Within r²SCAN, InGa₂N₂As (Cm) is found to have an electronic density of states near the Fermi level (within about 0.2 eV) of 0.032 states/eV per atom. NiPt (P2) (ε_[001] = -1.6%, uniaxial) was studied in GGA-PBE, where its electronic density of states near the Fermi level (within about 0.2 eV) equals 1.555 states/eV per atom, its spin polarization near E_F equals -57.33 %, its highest spin moment of any atom equals 0.804 μB, its energy difference ΔE with respect to the unstrained lattice equals 2.670 meV/atom and its uniaxial normal stress (compression negative) equals -3.970 GPa. As measured, unstrained Ni0.5Pt0.5 (alloy, Fm-3m) has an ordered moment of 0.28 μB (for Ni, magnetic diffuse neutron scattering). Within GGA-PBE, ordered Ga₀.₇₅Al₀.₂₅N (P3m1) is found to have an average volume per atom of 11.5 Å3/atom. 4H-SiC (input structure: variant 1 in space group P63mc) was studied in PBE+D3(BJ), where its one-third of the trace of the high-frequency dielectric tensor equals 7.084, its directionally averaged long-wavelength refractive index equals 2.662 and its optical anisotropy Δn (n_e − n_o) equals 0.056. In the lab, it shows an electronic permittivity of 6.78 (4H, along c) and a refractive index of 2.64 (4H, at 600 nm). In the lab, SiC (4-layer polytype, P63mc) shows a size of the birefringence of 0.0543 (doped, at 584 nm, interference fringes in a prism). Within GGA-PBEsol, a 2D form of ordered Hf₀.₅Zr₀.₅Se₂ (-1.2% in-plane uniaxial strain perpendicular to the shortest lattice vector) is found to have an in-plane lateral strain of 0.252 %. A 2D form of HfSn₃Se₆S₂ (+1.5% in-plane biaxial strain) was studied in GGA-PBEsol, where its ionisation energy equals 6.21 eV. Within r²SCAN, Hf2TiO6 (I4/mmm) (at 4 GPa) (remark: doubtful) is found to have an electron effective mass m* of 1.97 mₑ. HfZr₂TiO₈ (P4̄2m) (5 GPa) was studied in r²SCAN, where its calculated minimum vertical band gap equals 3.906 eV. NaGaS2 (I-42d) was studied in PET-MAD-S 1.6 (machine-learned potential), where its bulk modulus B equals 36 GPa. Within PET-OMAD-S (machine-learned potential), ordered Mg₀.₇₅Zn₀.₂₅O (Pm3̄m) (applied [001]–[110] shear of +2.4%) is found to have an energy difference ΔE with respect to the unstrained lattice of 2.304 meV/atom and a τ of 3.237 GPa. NiFeSe2 (P-4m2) was studied in GGA-PBE (remark: not the ground state; doubtful: it includes the strain energy of another functional's geometry), where its E_form equals -0.24 eV atom⁻¹. Within revPBE, FeCoMn₂ (Fm3̄m) is found to have a net spin moment of 1.77 μ_B/atom. Within HSE06@PBE, ordered Sn₀.₅Ge₀.₅O₂ (Cmmm) is found to have a calculated bandgap of 2.78 eV. Ge2OF5 (C2/m) was studied in SevenNet-l3i5 (machine-learned potential), where its min. optical phonon freq. at Γ (imag. as negative) equals -91.12 cm⁻¹. Within SevenNet-0 (machine-learned potential), Sr₃ZrOsO₇ (I4mm) is found to have an average volume per atom of 14.7 Å3/atom. Within GGA-PBEsol, Mg₂CdZnS₄ (Pm) (+0.75% isotropic strain within the (010) plane) is found to have a distance from Zn to its farthest first-shell neighbor of 2.374 angstrom and an out-of-plane strain normal to (010) of -0.685 %. MgCl2 (Fm-3m) was studied in HSE06@PBE, where its calculated bandgap equals 4.74 eV. In the lab, MgCl2 (R-3m) shows a band gap of 7.5 eV (estimated from Cl K X-ray emission and absorption spectra). Sr₂TiNbO₆ (P4/mmm) (+1.5% isotropic strain within the (001) plane) was studied in MACE-MPA-0 (machine-learned potential), where its energy difference ΔE with respect to the unstrained lattice equals 6.252 meV/atom and its ⟨σ_∥⟩ (tension positive) equals 4.989 GPa. Li₂AgPb (F4̄3m) was studied in DFT-LDA, where its E_form equals -0.33 eV atom⁻¹. Within r²SCAN, Ta₈CN₇ (Pm) is found to have a unit-cell parameter a of 5.618 angstrom, a length of lattice vector b of 6.465 angstrom, a lattice parameter c of 5.736 angstrom, a ρ_calc of 12.42 g/cc, a mean nearest-neighbour distance of 2.051 angstrom and a β (conventional cell) of 90.46 °. WTaRh₃Al₇ (P312) was studied in r²SCAN, where its E_form equals -0.38 eV atom⁻¹. Ta₂Nb₂CN₃ (P4/mmm) (6 GPa) was studied in GGA-PBE, where its electronic density of states near the Fermi level (within about 0.2 eV) equals 0.467 states/eV per atom. Within PBEsol+U, Hf2ZrVO8 (Cmmm) is found to have a calculated bandgap of 1.41 eV. ordered InAs₀.₇₅P₀.₂₅ (P4̄3m) was studied in B3PW91, where its calculated bandgap equals 0.82 eV. C-type La₂O₃ (+2.4% isotropic strain within the (111) plane) was studied in GGA-PBEsol (remark: without LO-TO splitting), where its highest optical phonon frequency at Γ equals 503 cm⁻¹. When unstrained La2O3 (P-3m1) is measured, the highest zone-centre phonon is 408 cm⁻¹ (single crystal, Raman spectroscopy). Within DFT-LDA, GeSnO₃ (Pm3̄m) is found to have an average volume per atom of 12.7 Å3/atom. scacchite (MnCl2) (R-3m) was studied in DFT-LDA (remark: not the ground state), where its average volume per atom equals 20.7 Å3/atom. AuPb₄ (Ccce) (applied [100]–[001] shear of +1.8%) was studied in GGA-PBEsol, where its electronic density of states near the Fermi level (within about 0.2 eV) equals 0.500 states/eV per atom and its τ equals 0.251 GPa. Sn₂GeSiO₈ (Pm) (+0.75% isotropic strain within the (001) plane) was studied in revTPSS, where its electron effective mass m* equals 0.22 mₑ. CsCuVN2 (P-4m2) (on the lattice of RbCuVN2) was studied in GGA-PBEsol, where its electronic density of states near the Fermi level (within about 0.2 eV) equals 0.489 states/eV per atom and its spin polarization near E_F equals 1.37 %. NiPd (P3̄m1) (ε_[11̄00] = -2.25%, uniaxial) was studied in DFT-LDA, where its electronic density of states near the Fermi level (within about 0.2 eV) equals 2.033 states/eV per atom, its Fermi velocity averaged over the Fermi surface equals 1.966 10⁵ m/s, its spin polarization near E_F equals -74.36 % and its highest spin moment of any atom equals 0.789 μB. Within SevenNet-l3i5 (machine-learned potential), NiAs-type PtBi (P63/mmc) is found to have an average volume per atom of 23.7 Å3/atom. Experiment gives it a volume of 22.13 Å³/atom (diffraction).